Calculated properties

compound & space group & system & method & remark & result & experiment \\
\hline
WMoSe4 & Pmma & sheet, 1 layer & DFT-HSE06 & - & calculated smallest direct gap 2.077 eV & bulk WMoSe4 (alloy, P63/mmc): smallest direct gap = 1.6 eV (80 K, reflectance) \\
tetragonal Bi$_{2}$GaIn & P4$_{2}$/nmc & (0 0 1) surface, 14.8 Å thin film & DFT-PBE & - & work function 4.41 eV & - \\
trigonal Ti$_{2}$HfN$_{3}$ & P$\bar{3}$m1 & Zr$_{Hf}$, doped with 25% zirconium & DFT-PBEsol & doubtful: the k-mesh, or the interpolation on it, may be too coarse & density of states within about 0.4 eV of the Fermi level 0.382 states/eV per atom & - \\
monoclinic MoWS$_{4}$ & Pm & two-dimensional structure, 1-layer & PBE+D3(BJ) & - & formation energy -0.89 eV per atom & - \\
hexagonal WVS4 & P-6m2, #187 & bromine on the sulfur site (next to 3 V), 6.25% Br doping & DFT-r2SCAN & - & density of states within about 0.4 eV of the Fermi level 0.185 states/eV per atom; spin polarisation near the Fermi level -34.57 %; net spin moment of the cell 2.498 μB; largest spin moment on one atom 0.855 μB & - \\
orthorhombic NiPtGe$_{2}$ & Pmn2$_{1}$ & (1 0 0) surface, 3.6 Å thin film & WC & doubtful: it includes the strain energy of another functional's geometry & surface energy 1.14 J/m² & - \\
rhombohedral SnHf & R$\bar{3}$m & (11$\bar{2}$0) surface, 8.0 Å thin film & DFT-PBEsol & - & density of states within about 0.2 eV of the Fermi level 0.521 states/eV per atom & - \\
TiTa2NbC4 & R3m & (11-20) surface, 7.9 Å film & DFT-PBE & - & mean distance to the nearest neighbour 2.128 Å; distance between the film's outermost nuclei 6.350 Å; shortest distance between two atoms 2.047 Å & - \\
tetragonal dicobalt boride & I4/mcm & - & DFT (LDA) & doubtful: it includes the strain energy of another functional's geometry & formation energy -0.34 eV per atom & - \\
tetragonal palladium monosilicide & P4/nmm & (0 0 1) surface, 20.1 Å thin film & DFT-PBEsol & doubtful: it includes the strain energy of another functional's geometry & surface energy 1.24 J/m² & - \\
rhombohedral AlInAsSb & R3m & neutral As$_{Sb}$, 28 atoms per supercell, pure elements as reference & PBE+D3 & doubtful: it includes the strain energy of another functional's geometry & formation energy -0.29 eV & - \\
InN & F-43m & (110) surface, 3.6 Å film & DFT-PBE & - & electron affinity 4.30 eV & InN (P63mc): electron affinity = 5.8 eV (approximate) \\